DFT results

Task: estimate the MACE-MPA-0 (machine-learned potential) result for β-quartz silica.
Answer: cell volume per atom 14.0 Å³ per atom
Measurements on it find a volume of 13.23 Å³/atom (diffraction).

Task: estimate the DFT-PBEsol result for monoclinic MnCdTe2 (Cm, #8) (biaxial ε∥ = +1.5%, (001) plane).
Answer: longest center-to-vertex distance in the Cd coordination polyhedron 2.820 Å and strain component in the direction normal to (001) -1.421 %

Task: estimate the TPSS result for cubic WNb (Pm-3m, #221) (remark: doubtful: it includes the strain energy of another functional's geometry).
Answer: formation energy -0.01 eV atom⁻¹

Task: estimate the r²SCAN+rVV10 result for Be2MnCo (Fm-3m).
Answer: average DOS within approximately ±0.2 eV of the Fermi level 0.374 states/eV per atom, average electron speed at the Fermi level 4.710 10⁵ m/s, spin polarization near the Fermi level -38.48 % and largest single-site spin moment (m_max) 3.080 μB

Q: What does MACE-MPA-0 (machine-learned potential) give for rhombohedral AgLi3Ce2 (R-3m, #166)?
A: The formation energy is 0.09 eV atom⁻¹.

Q: What does MACE-MPA-0 (machine-learned potential) give for tetragonal FeLuBC (P4mm, #99)?
A: The lowest q = 0 optical phonon frequency ν_opt (minus sign if imaginary) is 32.87 cm-1.

Task: estimate the r²SCAN+rVV10 result for cubic lead tetrabromide (P-43m, #215) (lattice fixed to that of SnBr4).
Answer: computed smallest valence-to-conduction band gap at the same k-point 0.665 eV

Q: What does revTPSS give for monoclinic AlGa3N4 (Pm, #6) (biaxial ε∥ = -3%, (001) plane)?
A: The computed smallest valence-to-conduction band gap at the same k-point is 2.263 eV.
In the lab, AlGa3N4 (alloy, P63mc) shows a band gap of 3.95 eV (film, 106 nm, 300 K, spectroscopic ellipsometry).